Simulation summary

When SrAl2O4 in P21/c is calculated with HSE06, the atomic volume is 14 Å³/atom. Measurements on SrAl2O4 (P21) find a volume of 13.71 Å³/atom (diffraction).
We ran PBEsol on the (210) surface of antiperovskite Er3TlC in Pm-3m and found that its surface energy per unit area is 1.6 J/m^2.
When ErFe₂Al in Pmma is calculated with r2SCAN, the average interband ε2 from 800 to 2500 nm is 38.4, the spectrally averaged (700–1350 nm) volume-normalised absorption of a small nanosphere in water is 5.3 μm² per μm³ and the spectrally averaged (400–700 nm) volume-normalised absorption of a small nanosphere in water is 15.1 μm² per μm³.
We ran r2SCAN on columbite-(Fe) (FeNb₂O₆) (remark: the magnetic order is undecided) and found that its max. atomic moment is 3.43 Bohr magnetons, its μ_0M_s is 0.45 T and its ferromagnetic stabilization energy relative to the lowest competing magnetic order is 0.0 meV per magnetic atom. When it is measured, the ordered moment is 3.87 μB (for Fe, 4.2 K).